First-principles data

At the DFT (PBEsol) level, a Sc_Y center in yttrium niobate (P2/c, No. 13) (1 in 4) shows an a-axis lattice constant of 5.048 Å, a unit cell dimension b of 5.356 Å, a c lattice constant of 5.227 Å, an average distance from the impurity site to the 8 nearest atoms of 2.268 Å and a ΔV_atom/V_atom of -2.458 %.

At the DFT-LDA level, MgSnSSe (R3m) shows an a-axis lattice constant of 3.924 Å, a c lattice constant of 19.50 Å, a volumetric mass density of 4.866 g/cm3, a ⟨d_NN⟩ of 2.718 Å and a minimum interatomic distance of 2.611 Å.

At the PBE+D3(BJ) level, NbS6Se2Sn3 (P-3m1, No. 164) shows an a-axis lattice constant of 3.628 Å and a c lattice constant of 23.36 Å.

At the DFT (PBEsol) level, Sc substituting for Sr (site 1 of 2) in BaSr3F8 (C2/m) (11.1% Sc) shows an a-axis lattice constant of 13.70 Å, a unit cell dimension b of 4.106 Å, a c lattice constant of 7.112 Å, an average distance from the impurity site to the 8 nearest atoms of 2.342 Å and a ΔV_atom/V_atom of -2.412 %.

According to DFT (PBE), ordered Sn0.0625Ge0.5625Si0.375 (P3m1, No. 156) has an a-axis lattice constant of 4.019 Å and a c lattice constant of 26.42 Å.

According to DFT (PBE), ReSi4Ta (P-1, No. 2) has an a-axis lattice constant of 3.227 Å, a unit cell dimension b of 4.576 Å, a c lattice constant of 6.498 Å, a volumetric mass density of 9.558 g/cm3, a ⟨d_NN⟩ of 2.636 Å and an average nearest-neighbor distance around Ta (CN = 10) of 2.651 Å.

According to DFT (PBEsol), Lu2MgS4 (I41/amd, No. 141) has an a-axis lattice constant of 7.681 Å and a c lattice constant of 10.85 Å.

At the DFT (PBEsol) level, WReO6 (Pmma) shows an a-axis lattice constant of 5.334 Å, a unit cell dimension b of 3.771 Å and a c lattice constant of 10.67 Å.

According to DFT (PBE), a N_O center (site 4 of 8) in Al2NbO8Ta (P1, No. 1) (1 in 24) has an a-axis lattice constant of 3.805 Å, a unit cell dimension b of 6.435 Å, a c lattice constant of 6.533 Å, an average distance from the impurity site to the 2 nearest atoms of 1.906 Å and a ΔV_atom/V_atom of 0.597 %.

At the DFT (PBEsol) level, ordered W0.5Mo0.5Si2 (P4/mmm, No. 123) shows an a-axis lattice constant of 3.200 Å, a c lattice constant of 7.828 Å, a volumetric mass density of 8.122 g/cm3, a ⟨d_NN⟩ of 2.595 Å and a minimum interatomic distance of 2.576 Å.

At the r²SCAN+D3(BJ) level, a Sn_Bi center in bismuth bromide (C2/m, No. 12) (1 in 8) shows an a-axis lattice constant of 7.132 Å, a unit cell dimension b of 12.35 Å, a c lattice constant of 6.845 Å, an average distance from the impurity site to the 6 nearest atoms of 2.792 Å and a ΔV_atom/V_atom of -0.875 %.

According to PBE+D3(BJ), Sb2SeTe2 (R3m, No. 160) has an a-axis lattice constant of 4.186 Å, a c lattice constant of 29.03 Å, a volumetric mass density of 6.534 g/cm3, a ⟨d_NN⟩ of 2.948 Å and a mean interlayer distance of 9.675 Å.

According to r2SCAN meta-GGA, Cu2O3Sr (Cmmm, No. 65) has an a-axis lattice constant of 3.927 Å, a unit cell dimension b of 11.48 Å, a c lattice constant of 3.512 Å, a volumetric mass density of 5.512 g/cm3, a ⟨d_NN⟩ of 2.013 Å and a minimum interatomic distance of 1.889 Å. Experimentally, Cu2O3Sr (Cmmm) has a = 3.931, b = 11.563, c = 3.493 Å (powder, diffraction, on the paper's own axes).

At the rev-vdW-DF2 level, an Al_Pb center in litharge (lead(II) oxide) (1 in 16) shows an a-axis lattice constant of 4.006 Å, a c lattice constant of 4.982 Å, an average distance from the impurity site to the 4 nearest atoms of 1.843 Å and a ΔV_atom/V_atom of -2.427 %.

At the r2SCAN meta-GGA level, a S_N center (site 4 of 4) in ordered Ge1.5Si1.5N4 (Imm2, No. 44) (1 in 16) shows an a-axis lattice constant of 5.697 Å, a unit cell dimension b of 5.776 Å, a c lattice constant of 8.113 Å, an average distance from the impurity site to the 4 nearest atoms of 2.239 Å and a ΔV_atom/V_atom of 5.059 %.

At the r2SCAN meta-GGA level, an Y_La center in A-lanthanum oxide (1 in 12) shows an a-axis lattice constant of 3.910 Å, a c lattice constant of 6.095 Å, an average distance from the impurity site to the 7 nearest atoms of 2.428 Å and a ΔV_atom/V_atom of -1.468 %.

At the DFT (PBE) level, Ru substituting for Co (site 4 of 6) in Fe6Co6PtNi (P4mm) (8.33% Ru) shows an a-axis lattice constant of 2.844 Å, a c lattice constant of 20.63 Å, an average distance from the impurity site to the 13 nearest atoms of 2.704 Å and a ΔV_atom/V_atom of 1.045 %.

According to DFT (PBEsol), NTiZr (Cmmm, No. 65) has an a-axis lattice constant of 6.948 Å, a unit cell dimension b of 7.610 Å and a c lattice constant of 3.143 Å.

At the DFT (PBEsol) level, S2SeZn3 (R3, No. 146) shows an a-axis lattice constant of 6.659 Å, a c lattice constant of 18.94 Å, a volumetric mass density of 4.647 g/cm3, a ⟨d_NN⟩ of 2.337 Å and an average nearest-neighbor distance around Se (CN = 4) of 2.417 Å.

According to DFT (PBEsol), a F_O center in CaO4Pd3 (Pm-3n, No. 223) (1 in 16) has an a-axis lattice constant of 5.754 Å, an average distance from the impurity site to the 3 nearest atoms of 2.117 Å and a ΔV_atom/V_atom of 1.357 %.

According to r2SCAN meta-GGA, Mn substituting for Sc in MgScSe2I (I-4m2) (1 in 5) has an a-axis lattice constant of 4.294 Å, a c lattice constant of 15.88 Å, an average distance from the impurity site to the 4 nearest atoms of 2.490 Å and a ΔV_atom/V_atom of -1.304 %.

At the DFT (PBEsol) level, Ge2Si (C2/m, No. 12) shows an a-axis lattice constant of 17.24 Å, a unit cell dimension b of 3.961 Å and a c lattice constant of 7.921 Å.

At the DFT (PBEsol) level, a Hf_Ti center in r-Al2Ti (1 in 8) shows an a-axis lattice constant of 3.955 Å, a c lattice constant of 24.23 Å, an average distance from the impurity site to the 12 nearest atoms of 2.850 Å and a ΔV_atom/V_atom of 1.490 %.

At the r2SCAN meta-GGA level, NaAg2 (Fd-3m) shows an a-axis lattice constant of 7.916 Å. In experiments on it, a = 7.943 Å (powder X-ray diffraction).

According to DFT (PBEsol), AlBaO6PbTa (I-4m2, No. 119) has an a-axis lattice constant of 5.575 Å and a c lattice constant of 7.883 Å.

According to DFT (PBEsol), N substituting for C in Nb2AlC MAX phase (P63/mmc) (1 in 8) has an a-axis lattice constant of 3.086 Å, a c lattice constant of 13.83 Å, an average distance from the impurity site to the 6 nearest atoms of 2.159 Å and a ΔV_atom/V_atom of -0.285 %.

At the DFT (PBEsol) level, beta-Ga2O3 (C2/m) shows an a-axis lattice constant of 12.28 Å, a unit cell dimension b of 3.050 Å, a c lattice constant of 5.813 Å, a volumetric mass density of 5.889 g/cm3, a ⟨d_NN⟩ of 1.868 Å and a β (conventional cell) of 103.7 degrees. As measured, it has a = 12.219, b = 3.04, c = 5.805 Å (monoclinic beta, ceramic, powder XRD, on the paper's own axes) and a density of 5.863 g/cm³ (β).

According to DFT (PBE), a N_O center (next to 2 Ca and 4 Cd) in CaCd5O6 (C2/m, No. 12) (1 in 12) has an a-axis lattice constant of 17.60 Å, a unit cell dimension b of 3.407 Å, a c lattice constant of 5.852 Å, an average distance from the impurity site to the 6 nearest atoms of 2.392 Å and a ΔV_atom/V_atom of 0.365 %.

According to DFT (PBEsol), ordered Si0.5Ge0.5 (P21/m, No. 11) (under +2% of biaxial strain in the (001) plane ({110} on the underlying cubic axes)) has an a-axis lattice constant of 5.644 Å, a unit cell dimension b of 4.002 Å and a c lattice constant of 7.774 Å.

According to DFT-LDA, C substituting for N in willemite-II Si3N4 (I-43d) (1 in 16) has an a-axis lattice constant of 6.452 Å, an average distance from the impurity site to the 3 nearest atoms of 1.812 Å and a ΔV_atom/V_atom of 1.198 %.

According to PBE+D3(BJ), a Sn_In center in ordered In0.25Ga0.75Se (P21/m, No. 11) (1 in 4) has an a-axis lattice constant of 6.690 Å, a unit cell dimension b of 3.835 Å, a c lattice constant of 16.13 Å, an average distance from the impurity site to the 4 nearest atoms of 2.697 Å and a ΔV_atom/V_atom of 0.482 %.

According to DFT (PBE), strontium carbonate (Pnma, No. 62) has an a-axis lattice constant of 7.133 Å, a unit cell dimension b of 9.006 Å, a c lattice constant of 4.647 Å, a volumetric mass density of 3.285 g/cm3, a ⟨d_NN⟩ of 1.543 Å and a minimum interatomic distance of 1.292 Å. In experiments on it, a = 5.997, b = 5.09, c = 8.358 Å (diffraction, on the paper's own axes) and the density is 3.785 g/cm³ (strontianite, X-ray density from cell).